First-principles data

BiInO3 (Pna21), (100) surface, 11.9 Å film / HSE06 hybrid DFT / calculated smallest direct gap: 3.695 eV
ordered Mg0.2Cd0.8O (001) surface (I4/m), 4.6 Å film / GGA-PBEsol / calculated smallest direct gap: 1.014 eV
As2S2Se (P21/c), 2D sheet, 2 layers / HISS / calculated smallest direct gap: 2.945 eV / harmonic mean of the directional hole effective masses: 2.295 m_e
CaMgSi2P4 (100) surface (I-4), 12.6 Å film / HSE06 hybrid DFT / calculated smallest direct gap: 1.584 eV
CrN2 (P-6m2) / HSE06 hybrid DFT / calculated smallest direct gap: 0.964 eV
wolframite-type MgMoO4 (110) surface (P2/c), 3.6 Å film / r2SCAN meta-GGA / calculated smallest direct gap: 4.034 eV; vs experiment: bulk MgMoO4 (C2/m): band gap = 4.97 eV (single crystal, optical absorption edge)
Ag2HgGeTe4 (100) surface (I-42m), 6.3 Å film / HSE12s / calculated smallest direct gap: 1.563 eV
Ag2CdGeSe2Te2 (110) surface (Fmm2), 6.1 Å film / HSE06 hybrid DFT / calculated smallest direct gap: 1.781 eV
ordered CdS0.2Te0.8 (Cm) / DFT-LDA / calculated smallest direct gap: 0.334 eV
Li3LaAs2 (P-3m1), (10-10) surface, 7.5 Å film / r2SCAN+D3(BJ) / calculated smallest direct gap: 0.815 eV
BaBi2O4 (R-3m), 2D sheet, 2 layers / PBEsol+D3(BJ) / calculated smallest direct gap: 2.732 eV
K2YO6I (Fm-3m) / HSE06 hybrid DFT / calculated smallest direct gap: 4.435 eV
Li4CuNCl2 (Immm), (100) surface, 9.0 Å film / HSE06 hybrid DFT / calculated smallest direct gap: 0.611 eV
Ruddlesden-Popper Sr2TiO4 (I4/mmm), (100) surface, 9.7 Å film / HSE06 hybrid DFT / calculated smallest direct gap: 3.719 eV
Ag2BiSbSe4 (110) surface (Imma), 5.7 Å film / HSE12s / calculated smallest direct gap: 1.761 eV
tetragonal CsReO4 (001) surface (I41/amd), 14.7 Å film / r2SCAN+rVV10 / calculated smallest direct gap: 4.529 eV
Ba2N2At (C2/c), (010) surface, 8.8 Å film / r2SCAN meta-GGA / calculated smallest direct gap: 0.490 eV
BeHg5Te6 (010) surface (Cm), 13.5 Å film / BLYP / calculated smallest direct gap: 0.533 eV
MgHfN2 (R-3m), (10-10) surface, 5.5 Å film / HSE06 hybrid DFT / calculated smallest direct gap: 0.643 eV
ScMoO4F (110) surface (C2/m), 10.5 Å film / HISS / calculated smallest direct gap: 6.032 eV
ordered ZrS1.5Se0.5 (Pmn21), 2D sheet, 1 layer / r2SCAN+D3(BJ) / calculated smallest direct gap: 1.254 eV
BiGaSe3 (P21/m), (010) surface, 7.8 Å film / r2SCAN meta-GGA (remark: doubtful: the cells may differ in a second way, such as a distortion that only some of them made, so their differences needn't come from the stated change) / calculated smallest direct gap: 1.738 eV
ZrICl (C2/m), 2D sheet, 2 layers / optB86b-vdW / calculated smallest direct gap: 0.636 eV
Zr2TiO6 (100) surface (P42/mnm), 7.1 Å film / HISS+SOC / calculated smallest direct gap: 5.335 eV
CaZrO3 (R-3), (0001) surface, 10.1 Å film / HSE12s / calculated smallest direct gap: 4.951 eV
SnO2 (Pnma), (001) surface, 11.3 Å film / HISS / calculated smallest direct gap: 4.206 eV; vs experiment: bulk SnO2 (rutile, P42/mnm): band gap = 3.6 eV (single crystal)
Cd2Hg2STe3 (Cm), (010) surface, 9.0 Å film / HSE06 hybrid DFT / calculated smallest direct gap: 1.698 eV
ordered CuIn0.5Ga0.5SeTe (100) surface (C2), 8.8 Å film / PBEsol+D3 / calculated smallest direct gap: 0.955 eV
ordered Sn0.4Ge0.6Se0.2Te0.8 (R3m) / HISS / calculated smallest direct gap: 0.927 eV
ScPb2BiO6 (010) surface (P21/c), 5.8 Å film / HISS+SOC / calculated smallest direct gap: 3.417 eV
RbGaSbH (11-20) surface (P3m1), 4.4 Å film / HSE06 hybrid DFT / calculated smallest direct gap: 1.929 eV
YBiO3 (R-3) / HSE06 hybrid DFT / calculated smallest direct gap: 4.006 eV; vs experiment: YBiO3 (defective fluorite-type cubic, Fm-3m): smallest direct gap = 3.6 eV (film, spectroscopic ellipsometry and optical transmission)